r²SCAN gives MgFeAg2 (space group Pmma) a mean atomic volume of 16.2 Å^3/atom. r²SCAN predicts that Ni2Pd3Au (space group Pmma) has a mean atomic volume of 14.0 Å^3/atom. HSE gives V2TcO7 (space group Pa-3) a mean atomic volume of 16.0 Å^3/atom. r2SCANh predicts that lithium gallium ditelluride (space group I-42d) has a mean atomic volume of 30.7 Å^3/atom. r2SCAN+rVV10 predicts that Sc2SbTe5 (space group P-3m1) has a mean atomic volume of 31.3 Å^3/atom. r2SCAN+rVV10 predicts that P4S5 (space group P21) has a mean atomic volume of 23.8 Å^3/atom. When P4S5 (P21/m) is measured, the volume is 23.20 Å³/atom (diffraction). r²SCAN predicts that BaSrCu2S3 (space group C2/m) has a mean atomic volume of 22.4 Å^3/atom. r²SCAN predicts that BaLa3As3S (space group P4/mmm) has a mean atomic volume of 30.6 Å^3/atom. r²SCAN gives CuMo6Te8 (space group P-1) (no spin) a mean atomic volume of 24.7 Å^3/atom. r²SCAN gives RuAl2Si (space group R-3m) a mean atomic volume of 16.5 Å^3/atom. r2SCAN+U predicts that Ni2InGaO5 (space group P1) has a mean atomic volume of 10.9 Å^3/atom. r2SCAN+U predicts that DyV8O12 (space group I41/amd) has a mean atomic volume of 11.3 Å^3/atom. r2SCAN+rVV10 predicts that Ni3CoV4Te8 (space group Pm) has a mean atomic volume of 22.0 Å^3/atom. r2SCAN+rVV10 predicts that MgGe2Se5 (space group P21) has a mean atomic volume of 25.7 Å^3/atom. r2SCAN+rVV10 predicts that Cd2AsSe4F (space group Pbcn) has a mean atomic volume of 23.5 Å^3/atom. HSE predicts that Ra2HfO4 (space group P21/c) has a mean atomic volume of 20.6 Å^3/atom.